Crystal, Symmetry, Case, Theory, Remark, Result, measured
vacancy-compensated Si-doped zinc-blende Zn0.67Mg0.33O (Si on 4.17% and vacancies on 4.17% of cation sites), -, "stress-free, one quasi-random Zn28Mg16Si2O48 cell", r²SCAN+rVV10, not checked against measurements, cell length a 4.537 Å, -
"GaN, layered hexagonal, buckling suppressed by constraint, cation-site dopants Li (12.5%) and Si (25%)", -, "stress-free, one quasi-random Ga30Si12Li6N48 cell", r²SCAN+rVV10, not checked against measurements, cell length a 3.289 Å; cell parameter c 4.435 Å, -
NbN, Fm-3m, under a constant hydrostatic tension of 2 GPa, r2SCAN, "in r2SCAN the structure is unstable, or nearly so, even before it's strained", cell length a 4.420 Å, "NbN (cubic, Fm-3m) at ambient pressure: a = 4.39 Å (298 K)"
polar orthorhombic (Pca21) ZrO2 with Ba on 3.12% of the cation sites and Mo on 3.12% of the cation sites, -, "stress-free, one quasi-random Zr30BaMoO64 cell", PBEsol, not checked against measurements, cell length a 5.281 Å; lattice parameter b 5.074 Å; cell parameter c 5.099 Å, -
rock-salt GaN co-doped with 8.33 at.% Mg and 4.17 at.% Ta (cation basis), -, "stress-free, one quasi-random Ga42Mg4Ta2N48 cell", r2SCAN, not checked against measurements, cell length a 4.243 Å, -
rock salt Al0.75Sc0.25N with Mg on 4.17% of the cation sites and Zr on 4.17% of the cation sites, -, "stress-free, one quasi-random Al32Sc12Zr2Mg2N48 cell", PBEsol, not checked against measurements, cell length a 4.211 Å, -
"indium-doped GaN, hexagonal BN-like polymorph with planarity enforced, 16.7% cation-site doping", -, "clamped to the wurtzite phase's (0001) plane at +2% biaxial strain, one quasi-random Ga40In8N48 cell", PBEsol, not checked against measurements, cell length a 3.306 Å; cell parameter c 4.974 Å, -
anatase polymorph of TiO2 doped substitutionally with 1 Y (for Ti) and interstitially with 1 Li per 16 formula units, -, "lowest arrangement found, stress-free, space group P1, the ideal anatase cell's axes a ≤ b", LDA, not checked against measurements, a-axis length 3.778 Å; b 3.794 Å; unit-cell edge length c 9.530 Å; unit-cell volume per formula unit (V/Z) 34.15 Å^3; maximum angular distortion of the unit cell from 90° 0.1 deg, -
IrSi, Pnma, "MnP-type structure, axes b < a < c", r2SCAN, -, cell length a 5.541 Å; b 3.250 Å; cell parameter along the c axis 6.270 Å, "a = 5.546 Å (powder, on the paper's own axes)"
polar orthorhombic (Pca21) HfO2 with Mg on 3.12% of the cation sites and Ta on 6.25% of the cation sites, -, "stress-free, one quasi-random Hf29Ta2MgO64 cell", PBEsol, not checked against measurements, cell length a 5.221 Å; lattice parameter b 5.004 Å; cell parameter c 5.034 Å, -
rock-salt AlN co-doped with 12.5 at.% Be and 12.5 at.% Ge (cation basis), -, "stress-free, one quasi-random Al36Be6Ge6N48 cell", r²SCAN+rVV10, not checked against measurements, cell length a 4.037 Å, -
CuAl2, I4/mcm, C16 structure, RPBE, -, cell length a 6.101 Å; cell parameter along the c axis 4.917 Å, a = 6.06 Å (C16)
Ge-doped wurtzite Zn0.67Mg0.33O with Ge on 4.17% of cation sites and charge-compensating vacancies on 4.17% of cation sites, -, "stress-free, one quasi-random Zn28Mg16Ge2O48 cell", PBEsol, not checked against measurements, cell length a 3.254 Å; cell parameter c 5.150 Å, -
Mg/Sn co-substituted wurtzite GaN with cation-site fractions of 12.5% Mg and 12.5% Sn, -, "stress-free, one quasi-random Ga36Mg6Sn6N48 cell", LDA, not checked against measurements, cell length a 3.217 Å; cell parameter c 5.209 Å, -
polar orthorhombic (Pca21) Hf0.5Zr0.5O2 with Ca on 6.25% of the cation sites and Ta on 12.5% of the cation sites, -, "stress-free, one quasi-random Hf13Zr13Ta4Ca2O64 cell", r2SCAN, not checked against measurements, cell length a 5.272 Å; lattice parameter b 5.045 Å; cell parameter c 5.086 Å, -
perovskite BaZrO3 with 1 La_Ba and 1 Na_Ba substitutions in 8 formula units, -, "lowest arrangement found, stress-free, space group P-4m2, pseudocubic axes a ≤ b ≤ c", r²SCAN+rVV10, not checked against measurements, a-axis length 4.154 Å; b 4.154 Å; unit-cell edge length c 4.178 Å; unit-cell volume per formula unit (V/Z) 72.10 Å^3; mean octahedron–anion–octahedron bond angle 165.2 deg, -